First-principles data

Crystal, Space group, System, Theory, Remark, Result, measured
Bi3SbS3Te3, Cm, "neutral Cu at an interstitial site (Cu(i)), 30-atom supercell", rVV10, doubtful, calculated widest gap near the Fermi level 0.473 eV, -
In2Ga2SnO8, C2/m, "neutral Sn-on-In antisite, 39-atom cell", r2SCAN+D3(BJ), -, calculated widest gap near the Fermi level 2.089 eV; calculated gap between filled and empty levels 0.000 eV, -
wadsleyite (Mg2SiO4), Imma, -, HSE06, -, calculated widest gap near the Fermi level 6.654 eV; calculated gap between filled and empty levels 6.654 eV, "Mg2SiO4 (forsterite, Pnma): optical gap 7.5 eV (single crystal, onset of absorption, possibly excitonic, band gap may be higher, optical transmission)"
Ge5Si11, Cm, -, HSE06, -, calculated widest gap near the Fermi level 1.116 eV; calculated gap between filled and empty levels 1.116 eV, -
SnTiO3, P-1, "Ga substitutional on Sn (Ga(Sn)), on 1 of 6 sublattice sites", DD-RSH-CAM, -, calculated widest gap near the Fermi level 2.561 eV; calculated gap between filled and empty levels 2.561 eV; net spin moment of the cell 1 μB; largest spin moment on one atom 0.365 μB, "undoped SnTiO3 (R-3): band gap 1.82 eV (powder, diffuse reflectance)"
double perovskite Sr2CoNbO6, Fm-3m, "Rb substitutional on Sr (Rb(Sr)), on 1 of 8 sublattice sites", PBEsol, -, calculated widest gap near the Fermi level 0.633 eV; calculated gap between filled and empty levels 0.000 eV, -
Li10N3Br, P-6m2, "neutral Xe at an interstitial site (Xe(i)), 28-atom supercell", WC, -, calculated widest gap near the Fermi level 1.395 eV; calculated gap between filled and empty levels 1.395 eV, -
In2GaAlP4, Amm2, -, HSE06, -, calculated widest gap near the Fermi level 1.924 eV; calculated gap between filled and empty levels 1.924 eV, "Al0.25Ga0.25In0.5P (alloy, F-43m): band gap 2.25 eV (disordered alloy, at direct-indirect crossover composition)"